Q: What does HSE06 give for NbZn2Al [P4/mmm]?
A: The bulk modulus is 131 GPa.

Q: What does HSE06 give for Zn5S3SeTe [R3m]?
A: The calculated direct gap Eg,dir is 1.182 eV and the direction-averaged hole mass mh (harmonic mean) is 0.321 m_e.

Task: estimate the mBJ result for Mn2CoAl [F-43m].
Answer: largest local magnetic moment (spin contribution) 3.320 Bohr magnetons

Q: What does HSEsol give for Pt3Au2Cu [P-3m1] (remark: without LO-TO splitting)?
A: The highest-frequency Γ mode without LO–TO splitting is 243 cm⁻¹.

Task: estimate the HSE06 result for SrCaAg2Zn2Si4 [C222] (remark: without LO-TO splitting).
Answer: highest-frequency Γ mode without LO–TO splitting 440 cm⁻¹

Task: estimate the LDA result for Sc2S2Te [Immm].
Answer: conduction-band effective mass 0.68 m_e

Task: estimate the LDA result for Sn2Ge3C [Imm2].
Answer: minimum optical phonon frequency ω_min at the Γ point (imaginary modes negative) 47.42 cm⁻¹

Q: What does vdW-DF give for Pt4Ni6LiAu [I4/mmm] (remark: doubtful: it includes the strain energy of another functional's geometry)?
A: The ΔEf is -0.04 eV atom⁻¹.

Q: What does HSE06 give for Ru4GeSi [P4/mmm]?
A: The average volume per atom is 14.8 Å3/atom.

Q: What does LDA give for Ge3Bi2S6 [R3m]?
A: The average volume per atom is 20.9 Å3/atom.

Task: estimate the PBEsol result for Ca2SF2 [P-3m1].
Answer: isotropically averaged refractive index n(λ → ∞) 1.856 and double refraction (ne − no) -0.102

Q: What does r2SCAN0 give for rhombohedral LaAlO3 [R-3c] (strained +2.25% in shear between [1-100] and [11-20])?
A: The calculated band gap is 6.18 eV.
As measured, unstrained LaAlO3 (rhombohedral perovskite, R-3c) has a band gap of 5.5 eV (single crystal, 300 K, VUV optical absorption).

Q: What does BEEF-vdW give for beta-Cu2HgI4 [I-42m]?
A: The average volume per atom is 36.1 Å3/atom.
Measurements on Cu2HgI4 (I-42m) find a volume of 32.45 Å³/atom (diffraction).

Task: estimate the PET-OMat-S (machine-learned potential) result for In3AlN3Sb [Cm] (remark: without LO-TO splitting).
Answer: highest-frequency Γ mode without LO–TO splitting 593 cm⁻¹

Task: estimate the M08-SO result for Ba3SrNb2O9 [P-3m1].
Answer: calculated band gap 7.44 eV

Task: estimate the r2SCAN result for MgHfAg4 [Cmmm] (at 1.5 gigapascals).
Answer: average volume per atom 17.7 Å3/atom

Task: estimate the r2SCAN result for LaAsO4 [I41/amd] (keeping the LaVO4 lattice).
Answer: calculated band gap 4.83 eV

Task: estimate the PET-OMAD-S (machine-learned potential) result for Ti3Pt2Ga [P4/mmm].
Answer: ΔEf -0.79 eV atom⁻¹

Task: estimate the r2SCAN+D3(BJ) result for Na2SiSeO6 [R3].
Answer: static dielectric constant ε0 7.4

Task: estimate the PET-OMAD-S (machine-learned potential) result for GaAl3AsSb3 [Amm2] (at 2 gigapascals).
Answer: minimum optical phonon frequency ω_min at the Γ point (imaginary modes negative) 41.34 cm⁻¹

Q: What does LDA give for MgHg3SeSTe2 [Pm]?
A: The average volume per atom is 29.6 Å3/atom.

Task: estimate the PBEsol result for NiCu3Ag2 [P-3m1] (uniaxially strained by +2% along [0001], zero transverse strain).
Answer: electronic density of states near the Fermi level (within about 0.2 eV) 0.475 states/eV per atom, E_strain 3.966 meV/atom and uniaxial stress (tension positive) 4.453 GPa

Task: estimate the r2SCAN+D3(BJ)-ATM+SOC result for CdSc2SeTe3 [P1].
Answer: direction-averaged hole mass mh (harmonic mean) 2.144 m_e

Q: What does PET-OMat-S (machine-learned potential) give for V5MoN6 [P-62m]?
A: The bulk modulus is 353 GPa.